Calculated properties

paraelectric LiNbO3 (R-3c) | DFT-PBEsol | Hill-averaged shear modulus G_H 94.97 GPa | E_VRH 235.9 GPa | elastic stiffness constant C11 281.2 GPa | elastic stiffness constant C12 71.08 GPa | elastic stiffness constant C13 99.82 GPa [measured: LiNbO3 (R3c): shear modulus 68 GPa, Young's modulus 170 GPa]
Ga2PAs (Cmm2), -3% uniaxial strain along [100], other dimensions held | DFT-PBEsol | mean NN distance 2.356 Å | shortest bond length from As to its first coordination sphere 2.394 Å | d_max from As to its first coordination shell 2.431 Å
Co (I4/mmm, No. 139) | r²SCAN+rVV10 (remark: doubtful: it relaxed to a cell whose proportions differ from the given one's by over 8%) | atomic volume 11 Å³ per atom [measured: Co (Fm-3m): volume 11.17 Å³/atom (diffraction)]
ordered K0.5Na0.5F (R-3m, No. 166) | WC | computed band gap 6.2 eV
MgTiO3 (Pm-3m) | WC (remark: doubtful: it includes the strain energy of another functional's geometry) | formation energy per atom -2.6 eV/atom [measured: MgTiO3 (trigonal, R-3): formation enthalpy -1572.6 kJ/mol (298 K)]
rocksalt InN (Fm-3m, No. 225) | LAK | atomic volume 13 Å³ per atom [measured: InN (P63mc): volume 15.39 Å³/atom (diffraction)]
cubic GaSb, (001)-plane biaxial strain: +1% | DFT (r2SCAN) | computed band gap 0.3 eV [measured: unstrained GaSb (zincblende, F-43m): band gap 0.81 eV (4 K)]
Mg2ZnO3 (P-3m1), +2% biaxial strain in the (0001) plane | revTPSS (remark: doubtful) | hole effective mass (harmonic mean over directions) 1.080 m_0
BaFe2Al9 (P6/mmm) | PET-MAD-S 1.6 (machine-learned potential) | atomic volume 18 Å³ per atom
HfMo2N3 (P-6m2, No. 187), +2.4% (0001) biaxial strain, out-of-plane dimension fixed | DFT-PBEsol | average DOS within approximately ±0.4 eV of the Fermi level 0.431 states/eV per atom | strain energy per atom 24.74 meV atom⁻¹ | mean in-plane stress (negative in compression) 15.25 GPa
YFe4Ni3O12 (Im-3, No. 204) | DFT (r2SCAN) | magnetic moment per atom 1.0 μB per atom
calcite-type TiBO3 (R-3c) | PET-OMat-S (machine-learned potential) | atomic volume 10 Å³ per atom [measured: volume 9.42 Å³/atom (diffraction)]